Computed values

## B2 LuAu, -1.5% equibiaxial strain in (001)
r²SCAN results
electronic DOS in a window of about ±0.2 eV centered on the Fermi energy: 0.459 states/eV per atom
average band velocity magnitude at E$_F$: 7.746 10⁵ m/s
Drude ħω_p (rms average over x, y and z): 6.221 eV
ħω_p,ab: 6.150 eV
intraband plasma energy for polarisation parallel to the c axis: 6.359 eV
product of resistivity and electron mean free path, averaged over directions: 11.03 10⁻¹⁶ Ω m²

## NbPd3 (space group I4/mmm), on the lattice of NbNi3
DFT-LDA results
electronic DOS in a window of about ±0.2 eV centered on the Fermi energy: 0.367 states/eV per atom
average band velocity magnitude at E$_F$: 5.625 10⁵ m/s

## WNbC$_2$ (space group Pmm2)
r²SCAN results
electronic DOS in a window of about ±0.2 eV centered on the Fermi energy: 0.596 states/eV per atom
average band velocity magnitude at E$_F$: 3.693 10⁵ m/s
Drude ħω_p (rms average over x, y and z): 4.984 eV
product of resistivity and electron mean free path, averaged over directions: 8.875 10⁻¹⁶ Ω m²

## CsCl-type IrAl
GGA-PBE results
remark: doubtful
electronic DOS in a window of about ±0.2 eV centered on the Fermi energy: 0.257 states/eV per atom

## OsO2 (space group P42/mnm), +3% biaxial strain in the (001) plane
revPBE results
electronic DOS in a window of about ±0.2 eV centered on the Fermi energy: 0.679 states/eV per atom

## face-centered cubic titanium
GGA-PBE results
electronic DOS in a window of about ±0.2 eV centered on the Fermi energy: 1.736 states/eV per atom
average band velocity magnitude at E$_F$: 3.342 10⁵ m/s
Drude ħω_p (rms average over x, y and z): 5.718 eV
product of resistivity and electron mean free path, averaged over directions: 5.544 10⁻¹⁶ Ω m²
observed: Ti (P63/mmc): plasma energy = 2.52 eV (Drude fit by eye to infrared optical constants)

## HfRuNiSi$_2$ (space group I$\bar{4}$m2)
r²SCAN results
electronic DOS in a window of about ±0.2 eV centered on the Fermi energy: 0.414 states/eV per atom

## NiPtAl (space group I4mm)
BLYP results
electronic DOS in a window of about ±0.2 eV centered on the Fermi energy: 0.460 states/eV per atom
average band velocity magnitude at E$_F$: 5.224 10⁵ m/s

## Pt2Si (space group I4/mmm)
PW91 results
electronic DOS in a window of about ±0.2 eV centered on the Fermi energy: 0.246 states/eV per atom
average band velocity magnitude at E$_F$: 10.59 10⁵ m/s

## CuRu$_3$ (space group P4/mmm), in the unit cell of CuAl$_3$
GGA-PBE results
electronic DOS in a window of about ±0.2 eV centered on the Fermi energy: 1.532 states/eV per atom
average band velocity magnitude at E$_F$: 3.245 10⁵ m/s

## Ti$_4$Al$_2$CN (space group P$\bar{3}$m1)
rSCAN results
electronic DOS in a window of about ±0.2 eV centered on the Fermi energy: 0.435 states/eV per atom

## Hf2TiC2N (space group P-3m1)
GGA-PBEsol results
electronic DOS in a window of about ±0.2 eV centered on the Fermi energy: 0.181 states/eV per atom
G$_H$: 200.2 GPa
modulus of elasticity (Hill average): 477.9 GPa
C$_{11}$: 522.6 GPa
C$_{12}$: 129.4 GPa
C$_{13}$: 130.9 GPa

## TaNbC$_2$ (space group P4/mmm)
GGA-PBE results
electronic DOS in a window of about ±0.2 eV centered on the Fermi energy: 0.334 states/eV per atom
average band velocity magnitude at E$_F$: 8.656 10⁵ m/s

## CrB-type BaPb
r²SCAN results
electronic DOS in a window of about ±0.2 eV centered on the Fermi energy: 0.335 states/eV per atom

## LaMg$_2$ (space group Fd$\bar{3}$m)
GGA-PBEsol results
electronic DOS in a window of about ±0.2 eV centered on the Fermi energy: 0.929 states/eV per atom

## Ti2AlN (space group P63/mmc), +1% biaxial strain in the (0001) plane
DFT-LDA results
electronic DOS in a window of about ±0.2 eV centered on the Fermi energy: 0.472 states/eV per atom
elastic strain energy: 2.701 meV per atom
avg. in-plane stress (+ = tension): 3.469 GPa